First-principles data

compound & symmetry & system & theory & volume [Å³ per atom] & measured \\
\hline
Li₂CuPS₄ & I4̄2m & - & r2SCAN & 18.2 & - \\
SrSnSe₃ & Pm3̄m & - & r2SCAN & 29.4 & - \\
LiBa₄Bi₃O₁₂ & Im3̄m & +1% axial strain in the [111] direction & HSE06 & 15.3 & - \\
HgO & P3221 & - & PET-OMAD-S+D3(BJ) (machine-learned potential) & 15.4 & HgO (Imm2): volume 16.13 Å³/atom (diffraction) \\